When Bi1 C3 N6 Y1 (Cm) is calculated with vdW-DF-C09, the ΔHf is -0.5 eV per atom.
We ran DFT-r2SCAN on Mg3Pt2In2 (R-3m) (on the lattice of Mg3Ni2In2) and found that its bulk modulus K is 139 GPa.
We ran DFT-r2SCAN on Cu1 Li1 Mn4 Pt2 (C222) and found that its ΔHf is -0.5 eV per atom.
When Ba2 Mg1 O6 Se1 (Fm-3m) (-1.2% biaxial strain in the (001) plane) is calculated with DFT-r2SCAN, the mean atomic volume is 12 A^3/atom.
When Mo1 Ni7 (P-6m2) (+0.5% biaxial strain in the (0001) plane) is calculated with DFT-PBEsol, the density of states within about 0.2 eV of the Fermi energy is 1.164 states/eV per atom, the E_strained − E_unstrained is 0.700 meV atom⁻¹ and the average of the two in-plane principal stresses (tension taken as positive) is 2.219 GPa.
When Co2 Fe1 Ni3 (P4/mmm) is calculated with PBEsol+SOC, the magnetic moment is 1.3 μB/atom.
When Cd3 Mg4 Mn1 S4 Te4 (Cm) (+3% uniaxial strain along [010]) is calculated with AM05, the magnetic moment is 0.3 μB/atom.
When TiNiZn5 (P4/mmm) is calculated with DFT (LDA), the density of states within about 0.2 eV of the Fermi energy is 0.479 states/eV per atom.
When Ba2SrTi3O9 (Cm) is calculated with SCAN, the computed electronic band gap is 2.5 eV.
When MgCdY6Al4 (P4/mmm) is calculated with MS-PBEl, the density of states within about 0.4 eV of the Fermi energy is 0.502 states/eV per atom.
We ran DFT-r2SCAN on Ni1 Pd1 (Cmcm) (spins alternating (001) planes) and found that its density of states within about 0.4 eV of the Fermi energy is 1.071 states/eV per atom, its largest single-site spin moment (m_max) is 1.013 Bohr magnetons and its relative energy E_rel (FM-initialized state taken as zero) is 54.96 meV per Ni atom.
When C1 Hf1 N1 V1 (R3m) is calculated with PET-MAD-S 1.6 (machine-learned potential), the ΔHf is -1.2 eV per atom.
We ran PBEsol+DMFT on MnFe3N4 (P-43m) and found that its maximum PM-phase persistent d-shell moment is 2.486 Bohr magnetons and its max. d-shell μ_inst is 3.004 Bohr magnetons.
We ran TM on As2 Mg2 Zn1 (Ibam) (-3% uniaxial strain along [001]) and found that its mean atomic volume is 19 A^3/atom.
When As1 Bi1 S4 (I-4) is calculated with DFT-PBEsol (remark: without LO-TO splitting), the ω_max(Γ) is 387 cm-1.
We ran DFT-r2SCAN on Ag5 Cu3 (Amm2) (-1.6% uniaxial strain along [010]) and found that its a-axis lattice constant is 2.860 Å, its unit-cell parameter b is 5.680 Å, its lattice parameter c is 14.88 Å, its mass density is 10.03 g/cm3, its mean distance to the closest neighbouring atom is 2.634 Å and its minimum distance from Ag to its nearest neighbors is 2.634 Å.
When TiO2 (P63/mmc) (at 2 GPa) is calculated with DFT-PBEsol, the mean atomic volume is 24 A^3/atom. Experiment gives TiO2 (P42/mnm) at ambient pressure a volume of 10.38 Å³/atom (diffraction).
We ran PBEsol+SOC on Co2AuSn (P4/mmm) (-2% biaxial strain in the (100) plane) and found that its density of states within about 0.2 eV of the Fermi energy is 0.830 states/eV per atom, its largest single-site spin moment (m_max) is 0.648 Bohr magnetons and its maximum absolute site-resolved orbital moment m_orb is 0.026 Bohr magnetons.
When Be4 Hg1 Te5 (I-4m2) is calculated with GFN1-xTB (tight binding), the frequency of the lowest Γ-point optical mode (negative values denote imaginary frequencies) is 51.70 cm-1.
When SrNiIn (Pnma) is calculated with DFT-PBEsol, the bulk modulus K is 56 GPa.
We ran DFT-r2SCAN on Lu2NO (R-3m) and found that its density of states within about 0.2 eV of the Fermi energy is 0.224 states/eV per atom and its average electron speed at the Fermi level is 8.477 10⁵ m/s.
We ran DFT-r2SCAN on Fe2 O4 Sr1 (Imma) and found that its mean atomic volume is 13 A^3/atom. In experiments on Fe2 O4 Sr1 (P21/c), the volume is 14.32 Å³/atom (diffraction).
We ran DFT (LDA) on Cr2 P1 Pt1 W1 (P4/mmm) and found that its magnetic moment is 0.0 μB/atom.
When Cu1 Ni3 Ru4 (P2/m) is calculated with MACE-MPA-0 (machine-learned potential), the Hill-averaged shear modulus GH is 110.7 GPa, the E_VRH is 286.0 GPa, the Poisson's ratio from the Hill-averaged bulk and shear moduli is 0.292, the vL (polycrystal) is 5.990 km/s, the transverse wave speed cT in a polycrystalline solid is 3.248 km/s and the Debye temperature ΘD from the average sound velocity is 462.0 K.
When cadmium indate (P-42m) is calculated with DFT-r2SCAN, the ΔHf is -1.4 eV per atom.
We ran DFT-HSE06 on Ag2 Al5 Cu2 Ni1 (Cm) and found that its density of states within about 0.2 eV of the Fermi energy is 0.201 states/eV per atom.
We ran DFT-HSE06 on Ag1 In2 Na1 Te4 (I-42m) and found that its conduction-band effective mass is 0.12 mₑ.
When Fe2 Sn1 (P6_3/mmc) is calculated with DFT-r2SCAN, the computed electronic band gap is 0.0 eV.
When vanadium carbide (P6_3/mmc) (started as NiAs type) is calculated with RPA@r2SCAN (remark: doubtful: it includes the strain energy of another functional's geometry), the total energy with respect to the Cmcm structure is -279.0 meV atom⁻¹.
We ran DFT-HSE06 on Ba1 Ca1 Fe1 O6 Sr1 (P4_2/mmc) and found that its magnetic moment is 0.4 μB/atom.
We ran DFT-PBEsol on Cd4 Pb1 Se5 (I-4) and found that its frequency of the lowest Γ-point optical mode (negative values denote imaginary frequencies) is 37.73 cm-1, its ⟨ε∞⟩ is 7.605 and its direction-averaged n(0) is 2.758.
When C6H6O4 (P2_1) is calculated with r2SCAN+D3(BJ), the mean atomic volume is 9 A^3/atom. In the lab, C6H6O4 (P21) shows a volume of 9.73 Å³/atom (173 K, diffraction).